First-principles data

With PET-OMat-S (machine-learned potential), we obtain for AlTa in No. 166 a cell volume per atom of 17.4 A^3/atom.
Calculations on zinc-blende Si0.5Ge0.5 with r2SCAN meta-GGA yield a cell volume per atom of 21.5 A^3/atom.
With DFT (PBEsol), we obtain for cubic perovskite cesium magnesium fluoride a cell volume per atom of 14.5 A^3/atom.
Calculations on Ga2NP in No. 156 with PET-OMAD-S (machine-learned potential) yield a cell volume per atom of 15.5 A^3/atom.
Calculations on GaAlO3 in R3c with SevenNet-l3i5+D3(BJ) (machine-learned potential) yield a cell volume per atom of 9.2 A^3/atom.
Calculations on CaMg5W2O12 in P-1 with MACE-MPA-0 (machine-learned potential) yield a cell volume per atom of 11.4 A^3/atom.
Calculations on AlGa3N4 in P-43m with DFT-LDA yield a cell volume per atom of 10.8 A^3/atom.
With SCAN, we obtain for germanium monosulfide (GeS) in No. 160 a cell volume per atom of 20.3 A^3/atom. Experimentally, GeS (Pnma) has a volume of 20.48 Å³/atom (diffraction).